Tl2MgSnTe4 [I-42m, no. 121], element: Tl by PBEsol, harmonic -> DFT-PBEsol per-axis ⟨u²⟩^(1/2) of Tl at T = 298 K 0.195 Å
EuNi2Ge2 [I4/mmm, no. 139] by r2SCAN meta-GGA -> shear modulus 45 GPa, Young's modulus 117 GPa
AgBiSeCl2 [Cmcm, no. 63] by r2SCAN+rVV10 -> formation energy -0.77 eV atom⁻¹
K2LiAs [Cmcm, no. 63] by r2SCAN meta-GGA -> total magnetic moment per atom 0.00 μB/atom
Ti2Nb2As3 [I213] by r2SCAN meta-GGA (remark: the magnetic order is undecided) -> maximum on-site magnetic moment 0.52 μ_B, spontaneous magnetization 0.15 T, unsigned degree of spin polarisation at EF 1 %, lowest energy among non-FM spin configurations, referenced to FM 2 meV per magnetic atom
SrAlSiH [P3m1] by HSE06 hybrid DFT -> formation energy -0.49 eV atom⁻¹
HoPt2Cu2In [P-4m2, no. 115] by the learned potential PET-OMat, at its own relaxed structure and not DFT's -> volume after relaxation with a machine-learning potential only 17.14 Å3/atom, formation energy from geometry optimization with a machine learning interatomic potential alone -0.581 eV atom⁻¹, ΔE_hull from MLFF-only structural relaxation 67 meV/atom
CoNi [Pnma, no. 62] by DFT (PBE) -> maximum on-site magnetic moment 1.78 μ_B, spontaneous magnetization 1.27 T, unsigned degree of spin polarisation at EF 72 %, lowest energy among non-FM spin configurations, referenced to FM 119 meV per magnetic atom; vs experimental value: Co0.5Ni0.5 (alloy, Fm-3m): saturation moment per atom 1.14 μB; CoNi (alloy, Fm-3m): ordered moment 1.8 μB (for Co, neutron diffuse scattering)
RbAg4Br5 [I-4, no. 82] by r2SCAN meta-GGA -> total magnetic moment per atom 0.00 μB/atom
NiHfTaO6 [P4_2nm, no. 102] by DFT (PBE) -> volume per atom 11.6 Å3/atom
HoNbBS [P6_3mc, no. 186] by DFT (PBE) (remark: 4f levels left out) -> calculated energy gap 0.00 eV
Li4NiWO6 [C2, no. 5] by r2SCAN meta-GGA -> density 5.71 g cm⁻³, signed distance to the hull of all other phases (positive above) 20 meV/atom, cohesive energy 5.17 eV atom⁻¹